First-principles data

Q: What does SevenNet-0 (machine-learned potential) give for Ag$_{2}$InAu (P4/mmm) (remark: without LO-TO splitting)?
A: The highest zone-center phonon is 127 cm-1.

Task: estimate the vdW-DF2 result for tetragonal barium peroxide (+1.2% equibiaxial strain in (001)) (remark: without LO-TO splitting).
Answer: highest zone-center phonon 780 cm-1
Experimentally, unstrained BaO2 (I4/mmm) has a highest zone-centre phonon of 843 cm⁻¹ (powder, Raman).

Task: estimate the PBEsol result for w-boron nitride (remark: without LO-TO splitting).
Answer: highest zone-center phonon 1117 cm-1
Experimentally, BN (hexagonal, P63/mmc) has a highest zone-centre phonon of 1370 cm⁻¹ (Lorentz oscillator parameters from literature infrared data).

Task: estimate the PBEsol result for sodium oxide (Na$_{2}$O) (Fm$\bar{3}$m) (remark: without LO-TO splitting).
Answer: highest zone-center phonon 281 cm-1